First-principles data

samarium scandium oxide (SmScO3) (space group Pnma) by SCAN -> elastic stiffness c33 305 GPa, elastic stiffness c44 91.5 GPa, elastic stiffness c66 109 GPa
tetragonal CsPb2Br5 by r2SCAN+D4 -> elastic stiffness c33 17.4 GPa, elastic stiffness c44 10.0 GPa, elastic stiffness c66 16.8 GPa
lead hafnium oxide (PbHfO3) (space group Pbam) by r2SCAN+rVV10 -> elastic stiffness c33 270 GPa, elastic stiffness c44 78.7 GPa, elastic stiffness c66 88.6 GPa
potassium niobium oxide (KNbO3) (space group Pm-3m) by r2SCANh -> elastic stiffness c33 441 GPa, elastic stiffness c44 105 GPa, elastic stiffness c66 105 GPa; vs experiment: C44 = 90 GPa (cubic perovskite)
molybdenum (Mo) by OFR2 -> elastic stiffness c33 491 GPa, elastic stiffness c44 106 GPa, elastic stiffness c66 106 GPa; vs experiment: C44 = 109.2 GPa (single crystal, 273 K)
Rb2CuCl4 (space group Cmce) by revPBE+D3 -> elastic stiffness c33 26.9 GPa, elastic stiffness c44 12.3 GPa, elastic stiffness c66 3.4 GPa
pyrochlore Y2Ti2O7 (space group Fd-3m) by HSEsol -> elastic stiffness c33 386 GPa, elastic stiffness c44 114 GPa, elastic stiffness c66 114 GPa; vs experiment: C44 = 97.18 GPa (single crystal, resonant ultrasound spectroscopy)
pyrite-type manganese disulphide by BLYP -> elastic stiffness c33 86.2 GPa, elastic stiffness c44 33.8 GPa, elastic stiffness c66 33.8 GPa
C15 NbCr2 (space group Fd-3m) by rev-vdW-DF2 -> elastic stiffness c33 304 GPa, elastic stiffness c44 64.7 GPa, elastic stiffness c66 64.7 GPa
Be3Al2Si6O18 (space group P6/mcc) by DFT-r2SCAN -> elastic stiffness c33 288 GPa, elastic stiffness c44 65.8 GPa, elastic stiffness c66 90.6 GPa; vs experiment: C33 = 283.4 GPa (hexagonal, single crystal, 298 K), C44 = 65.3 GPa (beryl, single crystal, 298 K), C66 = 97.25 GPa (beryl)
rhodochrosite (manganese(II) carbonate) (space group R-3c) by SCAN -> elastic stiffness c33 131 GPa, elastic stiffness c44 43.5 GPa, elastic stiffness c66 65.5 GPa; vs experiment: C33 = 133 GPa (Brillouin scattering), C44 = 44.5 GPa (Brillouin scattering), C66 = 66 GPa (Brillouin scattering)
helvite (Be3Mn4Si3O12S) by r2SCAN0 -> elastic stiffness c33 182 GPa, elastic stiffness c44 57.7 GPa, elastic stiffness c66 57.7 GPa
BaMn2P2 (space group I4/mmm) by r2SCAN0 -> elastic stiffness c33 91.3 GPa, elastic stiffness c44 21.2 GPa, elastic stiffness c66 39.1 GPa
chalcopyrite-type zinc silicon diphosphide by BEEF-vdW -> elastic stiffness c33 132 GPa, elastic stiffness c44 70.6 GPa, elastic stiffness c66 68.5 GPa
body-centered orthorhombic beryllium dihydride by B3LYP -> elastic stiffness c33 87.5 GPa, elastic stiffness c44 32.8 GPa, elastic stiffness c66 20.2 GPa
barium manganese tetrafluoride (BaMnF4) (space group Cmc21) by rev-vdW-DF2 -> elastic stiffness c33 63.3 GPa, elastic stiffness c44 18.7 GPa, elastic stiffness c66 22.3 GPa
Mg10Si3O14(OH)4 (space group Pnn2) by vdW-DF-cx -> elastic stiffness c33 268 GPa, elastic stiffness c44 86.3 GPa, elastic stiffness c66 85.9 GPa
fluorite calcium difluoride by PBE0 -> elastic stiffness c33 165 GPa, elastic stiffness c44 32.7 GPa, elastic stiffness c66 32.7 GPa; vs experiment: C44 = 33.7 GPa (cubic, single crystal), C66 = 33.8 GPa (fluorite, single crystal)
monoclinic zirconium oxide (space group P21/c) by DFT-PBEsol -> elastic stiffness c33 246 GPa, elastic stiffness c44 85.8 GPa, elastic stiffness c66 130 GPa
buetschliite (K2Ca(CO3)2) by vdW-DF2 -> elastic stiffness c33 53.5 GPa, elastic stiffness c44 13.7 GPa, elastic stiffness c66 41.3 GPa
dilithium tetraborate (Li2B4O7) (space group I41cd) by BLYP -> elastic stiffness c33 42.8 GPa, elastic stiffness c44 54.2 GPa, elastic stiffness c66 52.2 GPa; vs experiment: C33 = 54.7 GPa (single crystal, 298 K, plate resonance), C44 = 55 GPa (single crystal), C66 = 48.2 GPa (single crystal, 298 K, plate resonance)
manganese(II) orthosilicate (Mn2SiO4) (space group Pnma) by vdW-DF-cx -> elastic stiffness c33 237 GPa, elastic stiffness c44 41.3 GPa, elastic stiffness c66 32.9 GPa
Bi2Ge3O9 (space group P63/m) by PBE0 -> elastic stiffness c33 63.4 GPa, elastic stiffness c44 26.4 GPa, elastic stiffness c66 44.5 GPa
brownmillerite-type Sr2Co2O5 (space group Ima2) by LAK -> elastic stiffness c33 186 GPa, elastic stiffness c44 49.5 GPa, elastic stiffness c66 58.8 GPa